We ran sX-LDA on BSiPN4 in R3 and found that its calculated smallest direct gap is 5.771 eV.
We ran HSE12s on Ba2Br5 in Ibam (-1.5% (001) biaxial strain) (remark: doubtful) and found that its density of states within about 0.4 eV of the Fermi level is 0.178 states/eV per atom.
When PbBeSb2 in I-42d (+1% (100) biaxial strain) is calculated with HSE06, the calculated band gap is 0.0 eV.
We ran HSE06 on TaVCu6Zn4 in I4/mmm and found that its calculated band gap is 0.0 eV.
When Ba2LiO2Br in R-3m is calculated with r²SCAN+D4, the formation energy is -2.5 eV/atom.
We ran r2SCAN on Ag2TiSb in P4/mmm and found that its phonon-limited resistivity at 300 K is 25 μΩ cm.
When In4GaN5 in Imm2 is calculated with r2SCAN, the formation energy is -0.2 eV/atom.
When KLaIn2I6 in R3 is calculated with PBEsol, the elastic constant C13 is 9.11 GPa, the elastic constant C33 is 10.81 GPa, the elastic constant C44 is 3.74 GPa, the Poisson's ratio (Hill average) is 0.404, the longitudinal speed of sound in a polycrystal is 1.836 km/s and the transverse speed of sound in a polycrystal is 0.736 km/s.
We ran PET-OMat-S (machine-learned potential) on SrPb2Bi in P4/mmm (-1.6% biaxial strain in the (110) plane) and found that its volume is 32 Å³/atom.
We ran r²SCAN+D4 on silver oxide (Ag2O) in Cmcm and found that its volume is 15 Å³/atom. When Ag2O (Pn-3m) is measured, the volume is 17.50 Å³/atom (diffraction).
When Ag2Hf in P4/nmm (pressure: 2.5 GPa) is calculated with PET-OMat-S (machine-learned potential), the volume is 19 Å³/atom.
When Zn2ZrSc in Amm2 is calculated with PBEsol, the bulk modulus is 95 GPa.
When InAuZr in F-43m (in the TiAuIn lattice) is calculated with LDA, the calculated smallest direct gap is 0.550 eV.
We ran PBEsol on AgCuGa in P-6m2 (remark: without LO-TO splitting) and found that its highest zone-center phonon frequency is 213 cm-1.
We ran HSE06+D3 on InSbS4 in P2/m (-1.5% uniaxial strain along [010]) and found that its calculated band gap is 1.1 eV.
We ran DD-PBE0 on Mo3S5Te in Cm and found that its calculated smallest direct gap is 1.255 eV.
When LuTaO4 in C2/c (on the lattice of LaTaO4) is calculated with PBEsol, the calculated band gap is 4.0 eV.
When SnPb2SiO8 in Immm (on the lattice of SnGe2SiO8) is calculated with LDA, the calculated smallest direct gap is 1.835 eV.
When Re3Se4Te2 in P-3m1 is calculated with r²SCAN+rVV10, the volume is 23 Å³/atom.
We ran HSEsol on In4N3As in Pmm2 and found that its calculated band gap is 0.0 eV.
When Sn3Ge3Se2Te4 in Cm is calculated with r2SCAN, the volume is 29 Å³/atom.
When In4As2PSb in I-4 is calculated with PBEsol+D3, the calculated band gap is 0.0 eV.
We ran PBEsol on InLu3N in Pm-3m (in the Sc3InN lattice) and found that its phonon-limited resistivity at 300 K is 16 μΩ cm.
We ran r2SCAN on BaMg3 in P63/mmc and found that its density of states within about 0.2 eV of the Fermi level is 0.906 states/eV per atom.
When CdPSeS2 in C2/m is calculated with DD-PBE0, the calculated smallest direct gap is 3.232 eV.
We ran r2SCAN on NbFr2SeCl5 in I4mm and found that its volume is 34 Å³/atom.
When Co5IrTa2 in Amm2 is calculated with PBEsol, the formation energy is -0.3 eV/atom.
We ran r2SCAN on ScTaO4 in C2/c (-1.2% biaxial strain in the (001) plane) and found that its volume is 11 Å³/atom.
When PtAu2Zn3 in P4/mmm is calculated with optPBE-vdW, the formation energy is -0.3 eV/atom.
When FeYSi in P4/nmm is calculated with PBEsol, the lowest optical phonon at the zone centre (negative if imaginary) is 139.2 cm⁻¹.
When Sn4CuNi in P4/mmm (+1.2% [110]/[001] shear strain) is calculated with PBEsol (remark: without LO-TO splitting), the highest zone-center phonon frequency is 174 cm-1.
When ZnK2O2 in I4/mmm is calculated with HSE06, the calculated smallest direct gap is 3.491 eV.